At the MACE-MPA-0 (machine-learned potential) level, SnS in Pnma shows an atomic volume of 26 Å³/atom. In the lab, SnS (Pnma) shows a volume of 24.31 Å³/atom (diffraction).
At the DFT-LDA level, Mg₄Si₃GeN₈ in P1 shows an atomic volume of 11 Å³/atom.
At the vdW-DF level, In2Ga3As5 in C2 shows an atomic volume of 28 Å³/atom.
At the MACE-MPA-0 (machine-learned potential) level, LuTaO₄ in P2/c shows an atomic volume of 13 Å³/atom. In the lab, it shows a volume of 11.92 Å³/atom (diffraction).
At the PET-OMAD-S (machine-learned potential) level, zinc-blende GaAs in F-43m shows an atomic volume of 23 Å³/atom. When it is measured, the volume is 22.59 Å³/atom (diffraction).
According to PET-OMAD-S+D3(BJ) (machine-learned potential), Hf₂SnS₆ in P-1 has an atomic volume of 21 Å³/atom.
According to PET-MAD-S 1.6 (machine-learned potential), Ag₂PdSn in Pmmn has an atomic volume of 18 Å³/atom.
According to DFT (PBE), FeNiB₂ in Pmc2₁ has an atomic volume of 8 Å³/atom.
According to PBE+D3(BJ), In₂Ga₂AsSb₃ in Amm2 has an atomic volume of 31 Å³/atom.
At the DFT (PBE) level, Be₅Zr in P6/mmm shows an atomic volume of 10 Å³/atom.
According to PET-OMat-S+D3(BJ) (machine-learned potential), CuZnCdScS₄ in I-4 has an atomic volume of 21 Å³/atom.
At the PET-OMat-S (machine-learned potential) level, Ba₄Zn₂AsPBi₂ in Cm shows an atomic volume of 35 Å³/atom.
At the PET-OMAD-S (machine-learned potential) level, Cu₄BiSb₃S₈ in Pm shows an atomic volume of 20 Å³/atom.
According to r2SCAN meta-GGA, MoRuSi in F-43m has an atomic volume of 16 Å³/atom.
At the DFT (PBE) level, MgCd2In2SiO8 in Cm shows an atomic volume of 13 Å³/atom.
At the DFT (PBEsol) level, Pb₃SSe₂ in Immm shows an atomic volume of 27 Å³/atom.
According to DFT (PBEsol), Sr₂ZnN₂ in Fmmm (remark: doubtful: it relaxed to a cell whose proportions differ from the given one's by over 8%) has an atomic volume of 19 Å³/atom. Experimentally, Sr2ZnN2 (I4/mmm) has a volume of 19.24 Å³/atom (diffraction).
According to DFT (PBE), C11b WSi₂ has an atomic volume of 14 Å³/atom. As measured, it has a volume of 13.48 Å³/atom (diffraction).
At the PET-OMat-S (machine-learned potential) level, Al₃As₂Sb in Imm2 shows an atomic volume of 26 Å³/atom.
At the PET-MAD-S 1.6 (machine-learned potential) level, TaNbC2 in P4/mmm shows an atomic volume of 11 Å³/atom.
According to DFT (PBE), CdZn2S2Se in Imm2 has an atomic volume of 23 Å³/atom.
At the rigid-ion Morse (force field) level, MgSnO₃ in R32 shows an atomic volume of 11 Å³/atom.
According to MACE-MPA-0 (machine-learned potential), L21 Ni₂MnIn has an atomic volume of 14 Å³/atom. In experiments on Ni2MnIn (Fm-3m), the volume is 13.96 Å³/atom (diffraction).
According to PET-OMat-S (machine-learned potential), Ga2AuBi3 in P6/mmm has an atomic volume of 26 Å³/atom.
According to PET-OMat-S (machine-learned potential), HfVB2 in Pmn21 has an atomic volume of 11 Å³/atom.
At the rev-vdW-DF2 level, WMoO₆ in Pmn2₁ shows an atomic volume of 13 Å³/atom.
At the PBE+D3(BJ) level, WSeS in P-3m1 shows an atomic volume of 19 Å³/atom.
According to PBE+D3, B1 RbH has an atomic volume of 27 Å³/atom. As measured, RbH (Fm-3m) has a volume of 27.50 Å³/atom (diffraction).
At the DFT (PBEsol) level, HZn₂AsO₅ in P-1 shows an atomic volume of 12 Å³/atom. In experiments on it, the volume is 11.64 Å³/atom (diffraction).
At the DFT (PBEsol) level, InAlPAs in Pm shows an atomic volume of 24 Å³/atom.
According to rigid-ion Morse (force field), Sc₂TiSiO₇ in Cm has an atomic volume of 12 Å³/atom.
According to MACE-MPA-0 (machine-learned potential), La₂TaNbO₈ in C2 has an atomic volume of 14 Å³/atom.